First-principles data

Formula	Symmetry	System	Theory	Atomic volume [Å3/atom]	experiment
Fe2Co	R32, #155	-1.5% biaxial strain in the (0001) plane	MEAM (force field)	11.3	-
AlB2-type tungsten diboride	P6/mmm, #191	-	PBE	8.9	volume 8.03 Å³/atom (diffraction)
cubic perovskite potassium magnesium fluoride	-	+1.2% biaxial strain in the (001) plane	PET-OMAD-S (machine-learned potential)	12.9	unstrained KMgF3 (Pm-3m): volume 12.67 Å³/atom (diffraction)
ferroelectric sodium nitrite	-	-0.8% uniaxial strain along [010]	PBEsol	13.3	unstrained NaNO2 (Imm2): volume 13.92 Å³/atom (diffraction)